Simulation summary

Within GGA-PBEsol, rhombohedral In1 N2 Sc1 [R3m] (at a pressure of 2.5 GPa) is found to have a theoretical bandgap of 1.32 eV.
Within LDA, AlB2-type titanium diboride [P6/mmm] is found to have a theoretical bandgap of 0.00 eV. In the lab, TiB2 (P6/mmm) shows a band gap of 0 eV (a metal, no gap).
rock-salt NaCl [Fm-3m] (at 4 GPa) was studied in GGA-PBEsol, where its theoretical Eg^dir equals 5.499 eV. In experiments on NaCl (Fm-3m) at ambient pressure, the band gap is 9.0 eV.
ZnO (zinc oxide) ((0001) in-plane biaxial strain of +0.5%) was studied in PBEsol on HSE06 bands + spin-orbit coupling, where its orientation-averaged electron mobility at 300 K equals 300.2 cm² V⁻¹ s⁻¹, its average in-plane electron mobility at 300 K (strain plane) equals 324.8 cm² V⁻¹ s⁻¹ and its out-of-plane electron mobility at 300 K under in-plane strain equals 250.9 cm² V⁻¹ s⁻¹. Experiment gives unstrained ZnO (adamantine, P63mc) an electron mobility of 200 cm²/(V s) (300 K, Hall mobility).